crystal; symmetry; case; measured; method; remark; volume [Å^3/atom]
CoGeLi₂O₄; P2/m, #10; uniaxial strain ε = +2% along [010]; -; DFT-PBEsol; -; 8.9
FeNi; Pm-3m, #221; -; FeNi (P4/mmm): volume = 11.49 Å³/atom (diffraction); RPBE; -; 12.0
B₁₂Sc; Fm-3m, #225; (110) plane strained biaxially by -1.5%; unstrained B12Sc (Fm-3m): volume = 7.80 Å³/atom (diffraction); LAK; -; 7.6
inverse perovskite H₃LiSr; -; -; -; LAK; -; 11.1
Cd₂SeTe; P-6m2, #187; -; -; optB86b-vdW; -; 25.9
Br₂MoN₂W; P-6m2, #187; -; -; PBE+D3(BJ); -; 14.5
SnHfSi2O8; Pm; -; -; DFT-PBEsol; -; 10.0
CNa₂O₃; C2/m, #12; (010) plane strained biaxially by +3%; unstrained CNa2O3 (C2/m): volume = 11.52 Å³/atom (diffraction); DFT-PBE; -; 12.5
Cd₃S₃SeZn; R3m, #160; -; -; Stillinger-Weber (force field); -; 24.3
beta-InSe; -; (0001) plane strained biaxially by -0.8%; -; PBE+D3(BJ); -; 29.2
AsMo; I4₁md, #109; -; -; r2SCAN+rVV10; -; 16.1
AlAuS₂; P-3m1, #164; -; -; DFT (LDA); -; 16.7
C₆Co₉Ni₁₂V₂; Fm-3m, #225; -; -; DFT-PBE; -; 9.4
N₃Sc₂Y; P-3m1, #164; -; -; DFT-PBEsol; -; 12.2
Fe3Co10Pd; P3m1; -; -; EAM (force field); -; 11.5
Mo₃S₃Se₅W; P3m1, #156; -; -; GFN1-xTB (tight binding); doubtful: it relaxed to a cell whose proportions differ from the given one's by over 8%; 18.8
AlNbO₈TaY; P2, #3; uniaxial strain ε = +1% along [010]; -; DFT-PBE; -; 11.8
CoSiV; F-43m, #216; -; CoSiV (Pnma): volume = 12.23 Å³/atom (293 K, diffraction); DFT (LDA); -; 12.6
Cl₃CsSr; Cmcm, #63; -; -; PBEsol+D3(BJ); doubtful: it relaxed to a cell whose proportions differ from the given one's by over 8%; 30.1
PrNi2Sb2; I4/mmm; -; -; r2SCAN+rVV10; not the ground state; 20.1
Al₃AsNP; P3m1, #156; -; -; DFT (LDA); -; 17.1
HfO₆SiSn; P2, #3; uniaxial strain ε = -3% along [010]; -; PET-OMAD-S (machine-learned potential); -; 19.8
OZn; -; uniaxial strain ε = +2.4% along [0001]; unstrained OZn (P63mc): volume = 11.90 Å³/atom (293 K, diffraction); DFT-PBE; -; 12.5
RbFeMo2O8; P-3m1; -; -; PET-OMat-S (machine-learned potential); -; 18.1
SSe₃Sn₄; Pm, #6; -; -; rev-vdW-DF2; -; 26.7
O₂Si; Ima2, #46; -; O2Si (P3221): volume = 12.56 Å³/atom (diffraction); rigid-ion Morse (force field); doubtful; 19.0
MgO₂Zn; P3m1, #156; 6 GPa; -; vdW-DF-cx; -; 11.6
NbO₈Ti₃; P2/m, #10; (010) plane strained biaxially by +2%; -; DFT-r2SCAN; -; 11.1
AlC₂Ti₃ MAX phase; -; (0001) plane strained biaxially by -1%; -; PET-MAD-S 1.6 (machine-learned potential); -; 12.6
Mo₃S₈W; P-6m2, #187; -; -; PET-OMat-S+D3(BJ) (machine-learned potential); -; 17.5
CO₂Ti₂; I-4m2, #119; -; -; DFT (LDA); -; 11.9
Ti3CN2; Immm; +1.2% biaxial strain in the (010) plane; -; MACE-MPA-0 (machine-learned potential); -; 9.9